DFT results

cubic CsPbBr3 (space group No. 221), -1.5% uniaxial strain along [110] / r²SCAN / density 4.629 g/cm³ / mean distance to the nearest neighbour 3.196 Å / shortest distance from Br to its first shell of neighbours 2.960 Å / longest distance from Br to its first shell of neighbours 2.968 Å / mean transverse strain 0.558 % [measured: unstrained CsPbBr3 (orthorhombic, Pnma): density 4.87 g/cm³ (300 K)]
GaAl2N2As (space group P3m1) / PBE / density 4.298 g/cm³ / mean distance to the nearest neighbour 2.025 Å / lattice constant a 3.400 Å / lattice constant c 8.748 Å / mean distance from the N site to its 4 nearest neighbours 2.016 Å
In2Ga2P3Sb (space group No. 6) / PBE / density 4.720 g/cm³ / mean distance to the nearest neighbour 2.491 Å / lattice constant a 6.799 Å / lattice constant b 4.131 Å / lattice constant c 7.314 Å / β of the conventional cell 90.37 °
InLiO (space group No. 123) / PBEsol / density 5.764 g/cm³ / mean distance to the nearest neighbour 2.150 Å / lattice constant a 2.983 Å / lattice constant c 4.459 Å / mean distance from the Li site to its 4 nearest neighbours 2.110 Å
ZrW2 (space group Fd-3m), -1.2% biaxial strain in the (001) plane / PBE / density 13.75 g/cm³ / mean distance to the nearest neighbour 2.830 Å / shortest distance from W to its first shell of neighbours 2.674 Å / longest distance from W to its first shell of neighbours 2.708 Å / strain normal to the (001) plane 1.256 % [measured: unstrained ZrW2 (Cu2Mg type, Fd-3m): density 14.31 g/cm³]
Mg2AsBr (space group No. 160) / PBE / density 2.820 g/cm³ / mean distance to the nearest neighbour 2.581 Å / lattice constant a 4.410 Å / lattice constant c 21.34 Å / mean distance from the Br site to its 4 nearest neighbours 2.915 Å
HgZnSeTe (space group No. 160) / PBE / density 6.547 g/cm³ / mean distance to the nearest neighbour 2.586 Å / lattice constant a 4.400 Å / lattice constant c 21.44 Å / mean distance from the Hg site to its 4 nearest neighbours 2.749 Å
BaSrHf2O6 (space group No. 123) / PBEsol / density 8.044 g/cm³ / mean distance to the nearest neighbour 2.223 Å / lattice constant a 4.121 Å / lattice constant c 8.241 Å / mean distance from the Sr site to its 4 nearest neighbours 2.881 Å
SbTaC2 (space group No. 186) / PBE (remark: doubtful) / density 6.651 g/cm³ / lattice constant c 16.30 Å
ZrW3O8 (space group No. 1) / PBEsol / density 10.17 g/cm³ / mean distance to the nearest neighbour 2.029 Å / lattice constant a 4.750 Å / lattice constant b 4.942 Å / lattice constant c 5.527 Å / mean distance from the W site to its 7 nearest neighbours 2.071 Å
CdCl2-type CdBr2 / PBE+D3(BJ) / density 5.187 g/cm³ / mean distance to the nearest neighbour 2.798 Å / lattice constant a 4.001 Å / lattice constant c 18.86 Å / mean distance from the Br site to its 3 nearest neighbours 2.798 Å [measured: density 5.192 g/cm³ (C19), a = 3.965, c = 18.7 Å (trigonal)]
cubic SrTiO3 (space group No. 221), +1% biaxial strain in the (001) plane / PBE / density 4.909 g/cm³ / mean distance to the nearest neighbour 2.138 Å / shortest distance from Sr to its first shell of neighbours 2.792 Å / longest distance from Sr to its first shell of neighbours 2.815 Å / strain normal to the (001) plane -0.604 % [measured: unstrained SrTiO3 (Pm-3m): density 5.123 g/cm³ (298 K)]
Ta3ZrC4 (space group Cmmm) / r²SCAN / density 12.25 g/cm³ / mean distance to the nearest neighbour 2.241 Å / lattice constant a 6.401 Å / lattice constant b 9.046 Å / lattice constant c 3.193 Å / mean distance from the Zr site to its 6 nearest neighbours 2.300 Å
NdAu2Sn2 (space group No. 139) / PBEsol / density 10.82 g/cm³ / mean distance to the nearest neighbour 2.875 Å / lattice constant a 4.629 Å / lattice constant c 11.11 Å / mean distance from the Sn site to its 5 nearest neighbours 2.715 Å
Sn2FeNbO6 (space group Amm2) / PBE / density 5.722 g/cm³ / mean distance to the nearest neighbour 1.960 Å / lattice constant a 7.816 Å / lattice constant b 5.886 Å / lattice constant c 6.082 Å / mean distance from the Sn site to its 12 nearest neighbours 2.932 Å
D023 HfAl3 (space group I4/mmm) / r²SCAN / density 6.401 g/cm³ / mean distance to the nearest neighbour 2.810 Å / lattice constant a 3.973 Å / lattice constant c 17.05 Å / mean distance from the Hf site to its 12 nearest neighbours 2.880 Å [measured: density 6.31 g/cm³ (X-ray), a = 3.98 Å (ZrAl3 type (DO23), slightly Al-rich)]
AlGaSb2 (space group P3m1) / PBEsol / density 4.881 g/cm³ / mean distance to the nearest neighbour 2.655 Å / lattice constant a 4.329 Å / lattice constant c 7.131 Å / mean distance from the Sb site to its 4 nearest neighbours 2.659 Å
1T-PtSe2 (space group No. 164) / rVV10 / density 8.972 g/cm³ / mean distance to the nearest neighbour 2.572 Å / lattice constant a 3.828 Å / lattice constant c 5.150 Å / mean distance from the Pt site to its 6 nearest neighbours 2.572 Å [measured: density 9.53 g/cm³, a = 3.728, c = 5.081 Å (1T)]
SnCuO2 (space group No. 99) / PBE+D3(BJ) / density 5.718 g/cm³ / mean distance to the nearest neighbour 2.028 Å / lattice constant a 3.836 Å / lattice constant c 4.228 Å / mean distance from the Cu site to its 4 nearest neighbours 1.950 Å
ScSn3Ge4 (space group No. 221) / PBE / density 6.022 g/cm³ / mean distance to the nearest neighbour 2.878 Å / lattice constant a 5.756 Å / mean distance from the Ge site to its 6 nearest neighbours 2.878 Å
GeSc4Te7 (space group P-3m1) / rVV10 / density 5.231 g/cm³ / mean distance to the nearest neighbour 2.921 Å / lattice constant a 4.189 Å / lattice constant c 23.93 Å / mean distance from the Sc site to its 6 nearest neighbours 2.976 Å
AlBAs2 (space group No. 12) / rev-vdW-DF2 / density 4.412 g/cm³ / mean distance to the nearest neighbour 2.087 Å / lattice constant a 10.68 Å / lattice constant b 3.311 Å / lattice constant c 8.775 Å / β of the conventional cell 114.4 °
Ni3Ag2Cu (space group No. 156) / PBE / density 9.316 g/cm³ / mean distance to the nearest neighbour 2.572 Å / lattice constant a 2.690 Å / lattice constant c 25.90 Å / mean distance from the Ni site to its 12 nearest neighbours 2.634 Å
W2ReO9 (space group No. 164) / PBEsol / density 7.071 g/cm³ / mean distance to the nearest neighbour 1.886 Å / lattice constant a 5.367 Å / lattice constant c 6.569 Å
HfIn (space group No. 62) / PBEsol / density 11.13 g/cm³ / mean distance to the nearest neighbour 2.826 Å / lattice constant a 7.545 Å / lattice constant b 4.087 Å / lattice constant c 5.678 Å / mean distance from the In site to its 9 nearest neighbours 2.945 Å
MoB4 (space group No. 71) / PBEsol / density 5.517 g/cm³ / mean distance to the nearest neighbour 1.859 Å / lattice constant a 2.941 Å / lattice constant b 4.949 Å / lattice constant c 5.757 Å / mean distance from the Mo site to its 12 nearest neighbours 2.270 Å [measured: MoB4 (hexagonal): density 6.18 g/cm³ (theoretical density)]
In2NSb (space group No. 160) / PBEsol / density 6.929 g/cm³ / mean distance to the nearest neighbour 2.475 Å / lattice constant a 3.421 Å / lattice constant c 51.85 Å / mean distance from the N site to its 4 nearest neighbours 2.141 Å
Li2NbBiO6 (space group No. 146), R3 order with 50% unlike pairs / PBEsol / density 5.357 g/cm³ / mean distance to the nearest neighbour 1.948 Å / lattice constant a 5.385 Å / lattice constant c 30.49 Å
GeSnO2 (space group No. 11) / rev-vdW-DF2 / density 5.658 g/cm³ / mean distance to the nearest neighbour 2.047 Å / lattice constant a 5.805 Å / lattice constant b 4.028 Å / lattice constant c 5.919 Å / β of the conventional cell 108.7 °
Ga3InAs3Sb (space group No. 8) / r²SCAN / density 5.439 g/cm³ / mean distance to the nearest neighbour 2.499 Å / lattice constant a 13.77 Å / lattice constant b 4.168 Å / lattice constant c 7.244 Å / β of the conventional cell 99.92 °
rocksalt TiN (space group No. 225) / LDA / density 5.641 g/cm³ / mean distance to the nearest neighbour 2.088 Å / lattice constant a 4.176 Å / mean distance from the Ti site to its 6 nearest neighbours 2.088 Å [measured: density 5.39 g/cm³, a = 4.24 Å (fcc, bulk)]
PrSmO3 (space group No. 156) / PBEsol / density 7.904 g/cm³ / mean distance to the nearest neighbour 2.325 Å